| formula | symmetry | system | method | volume [Å³/atom] | experimental value |
|---|---|---|---|---|---|
| CoGe$_{3}$ | Cmce, orthorhombic | spin-paired calculation | DFT-r2SCAN | 16 | - |
| CuAuCdO | Pmma, orthorhombic | - | DFT-r2SCAN | 16 | - |
| Co$_{2}$GaB | C2/c, monoclinic | - | DFT-r2SCAN | 10 | - |
| ordered Sr$_{0.5}$Ca$_{0.5}$AuAs | Imm2, orthorhombic | - | DFT-r2SCAN | 24 | - |
| CoSi(BO3)2 | R-3 | - | r2SCAN+U | 8 | - |
| BiFe$_{2}$SbO$_{6}$ | Cmc2$_{1}$, orthorhombic | - | r2SCAN+U | 14 | - |
| Sc$_{3}$PdH$_{4}$ | P4/mmm, tetragonal | - | DFT-r2SCAN | 11 | - |
| Be$_{3}$P$_{2}$ | I4$_{1}$/amd, tetragonal | - | DFT-r2SCAN | 13 | - |
| Mn3Ir4Ge | P-6m2 | - | DFT-r2SCAN | 14 | - |
| TiWB$_{2}$ | Pmc2$_{1}$, orthorhombic | - | DFT-PBEsol | 10 | - |
| Na2Cd3S6 | P-4m2 | - | r2SCAN+rVV10 | 24 | - |
| FeTiB$_{2}$O$_{6}$ | C2/c, monoclinic | - | r2SCAN+U | 8 | - |
| Cu$_{3}$ZrO$_{4}$ | P1, triclinic | - | DFT-r2SCAN | 12 | - |
| HgIn2S4 | Fd-3m | - | r2SCAN+rVV10 | 23 | volume = 22.57 Å³/atom (diffraction) |
| InMo2N3 | R3m | - | DFT-r2SCAN | 12 | - |
| Ga$_{5}$C$_{4}$ | P-1, triclinic | - | DFT-r2SCAN | 15 | - |
| NiFeHfO5 | P21/c | - | r2SCAN+U+rVV10 | 10 | - |
| Mn$_{2}$PtGe | P4/mmm, tetragonal | - | DFT-r2SCAN | 15 | - |
| Sc2MnFeRu2 | Ama2 | - | DFT-r2SCAN | 16 | - |
| MnPd | P2$_{1}$/c, monoclinic | - | DFT-r2SCAN | 15 | MnPd (P4/mmm): volume = 14.84 Å³/atom (diffraction) |
| Ni$_{3}$VO$_{5}$ | Pca2$_{1}$, orthorhombic | - | r2SCAN+U | 10 | - |
| BaGe$_{2}$NbN$_{5}$ | P-62c, hexagonal | - | DFT-r2SCAN | 15 | - |
| ordered In$_{0.5}$Ga$_{0.5}$VO$_{3}$ | C2/m, monoclinic | - | r2SCAN+U | 11 | - |
| FeTe$_{4}$ | C2/m, monoclinic | - | r2SCAN+rVV10 | 28 | - |